DFT results

crystal & space group & case & method & remark & net magnetic moment [μB per atom] & experiment \\
\hline
FeVO$_2$F$_4$ & P3$_1$ & - & PBE+U & - & 0.21 & - \\
La$_2$TiCoS$_6$ & Fm$\bar{3}$m & - & GGA-PBE & - & 0.08 & - \\
VTaO4 & R-3m & - & r2SCAN+rVV10 & - & 0.33 & - \\
TiVO$_3$ & R$\bar{3}$ & -1% (0001) biaxial strain & GGA-PBE & not the ground state & 0.26 & - \\
Ni & - & - & LDA & - & 0.61 & saturation moment per atom = 0.6 μB (bulk) \\
WReSe$_3$Te & P3m1 & - & GGA-PBEsol & - & 0.05 & - \\
MnFe$_2$ & Fmmm & +3% shear deformation between [001] and [100] & PW91 & - & 1.78 & - \\
LaNdBi$_2$ & R$\bar{3}$m & biaxially strained by +3% in the (0001) plane, cell otherwise fixed & GGA-PBE & - & 0.79 & - \\
Pr$_2$CoZrO$_6$ & Fm$\bar{3}$m & - & GGA-PBE & - & 0.50 & - \\
CoCl$_2$ & P$\bar{3}$m1 & - & LDA & - & 1.00 & - \\
Na$_2$NiAlF$_7$ & Imma & - & GGA-PBEsol & - & 0.18 & saturation moment per atom = 0.00755 μB (spontaneous moment, extrapolated to 0 K, magnetisation) \\
Fe3Ni2 & P4/mmm & +1.2% biaxial strain in the (001) plane & GGA-PBE & - & 1.82 & unstrained Fe0.6Ni0.4 (alloy, Fm-3m): saturation moment per atom = 1.8 μB (experimental value quoted from Swartzendruber et al.) \\
La$_2$TiMnO$_6$ & P4/mmm & - & GGA-PBEsol & - & 0.31 & - \\
VSnS$_2$Se$_2$ & - & sheet & LDA & - & 0.09 & - \\
NaFeSe$_2$ & C222$_1$ & - & LDA & - & 0.00 & - \\
TiVO4 & P-421m & +1% biaxial strain in the (001) plane & GGA-PBE & - & 0.17 & - \\
Ge$_2$MnTe$_4$ & - & sheet & rev-vdW-DF2 & - & 0.41 & - \\
VPt3 & Pm-3m & on the lattice of FePt3 & r²SCAN & - & 0.35 & unstrained VPt3 (Pm-3m): saturation moment per atom = 0.025 μB (4.2 K, high-field magnetization to 150 kOe) \\
DyTlSeTe & R3m & - & HSEsol & - & 1.22 & - \\
VS$_2$ & - & sheet, uniaxial strain of -3% in the sheet plane, transverse to the shortest primitive vector & LDA & - & 0.13 & - \\
Ag$_2$Ti$_7$Mn$_2$O$_{19}$ & C2/m & - & r²SCAN & - & 0.20 & - \\
MnFeCo$_2$Pt$_2$Ni$_2$ & P4/mmm & - & AM05 & - & 1.37 & - \\
Cs$_4$MnAs$_2$Cl$_{12}$ & R$\bar{3}$m & - & GGA-PBE & - & 0.26 & - \\
Fe7Co & Cmmm & - & GGA-PBE & - & 2.22 & - \\
KLaCrO3 & Imm2 & - & GGA-PBEsol & not the ground state & 0.51 & - \\
CrCuSeTe & P3m1 & - & GGA-PBE & - & 0.76 & - \\
Mn$_2$RuPt & P4/mmm & 2 GPa & GGA-PBEsol & - & 1.88 & - \\
KLaRu$_2$O$_6$ & I$\bar{4}$2m & biaxially strained by +1.5% in the (001) plane, cell otherwise fixed & r²SCAN & - & 0.40 & - \\
Fe2Pt3Co3 & P4mm & - & GGA-PBE & - & 1.46 & - \\
corundum-type V$_2$O$_3$ & R$\bar{3}$c & +3% [0001] uniaxial strain & GGA-PBE & doubtful: the run may have ended in a false, metastable or unconverged electronic or spin state & 0.52 & - \\
Ti$_3$VO$_8$ & C2/m & -1.5% (100) biaxial strain & GGA-PBEsol & - & 0.08 & - \\
perovskite RbMnF$_3$ & Pm$\bar{3}$m & - & PBEsol0 & not the ground state & 1.00 & - \\